Computed values

Task: estimate the PW91 result for CsSbF6 (R-3).
Answer: calculated band gap 4.4 eV

Task: estimate the HSE06@PBE result for GaBAsSb (R3m) ((0001) plane strained biaxially by +1.6%).
Answer: calculated band gap 1.3 eV

Task: estimate the GGA-PBE result for MoSiC2 (R3m).
Answer: calculated band gap 0.0 eV

Q: What does HSE06 give for fluorite CdF2 (Fm-3m)?
A: The calculated band gap is 5.2 eV.
When it is measured, the band gap is 8.0 eV (approximate value).

Task: estimate the GGA-PBEsol result for hcp Mg (P63/mmc) ((0001) plane strained biaxially by +1%).
Answer: calculated band gap 0.0 eV
When unstrained Mg (hex, P63/mmc) is measured, the band gap is 0 eV (a metal, no gap).

Q: What does HSE06@PBE give for vacancy-ordered double perovskite Cs2SnCl6 ((001) plane strained biaxially by -0.5%)?
A: The calculated band gap is 4.0 eV.
Experimentally, unstrained Cs2SnCl6 (cubic vacancy-ordered double perovskite, Fm-3m) has an optical gap of 3.97 eV (powder, UV-visible reflectance/absorption).

Task: estimate the SCAN result for zinc-blende GaAs.
Answer: calculated band gap 0.8 eV
Measurements on it find a band gap of 1.43 eV (sphalerite, at Γ).

Task: estimate the GGA-PBEsol result for VZn3 (Pm-3m) (P = 4 GPa).
Answer: calculated band gap 0.0 eV

Task: estimate the revPBE+D3(BJ) result for zinc-blende AlAs (F-43m).
Answer: calculated band gap 1.6 eV
Experiment gives AlAs (F-43m) a band gap of 2.2 eV (298 K).

Task: estimate the GGA-PBE result for KMgAs (P4/nmm).
Answer: calculated band gap 1.1 eV

Q: What does GGA-PBEsol give for LaScAs2 (P4/mmm)?
A: The calculated band gap is 0.0 eV.

Q: What does HSE06@PBE give for AlSb (F-43m)?
A: The calculated band gap is 1.7 eV.
When it is measured, the band gap is 1.62 eV (300 K).

Task: estimate the GGA-PBEsol result for TlInS2-II.
Answer: calculated band gap 0.4 eV
Measurements on TlInS2 (layered, C2/c) find a band gap of 2.28 eV (fundamental absorption edge).

Task: estimate the GGA-PBEsol result for Ga2AlAs3 (I-4m2).
Answer: calculated band gap 0.8 eV

Q: What does GGA-PBEsol give for vacancy-ordered double perovskite Cs2PtI6?
A: The calculated band gap is 0.4 eV.
Experiment gives it an optical gap of 1.3 eV (powder, UV-vis-NIR with integrating sphere).

Task: estimate the PBEsol+D3 result for chalcopyrite-type LiPN2.
Answer: calculated band gap 3.6 eV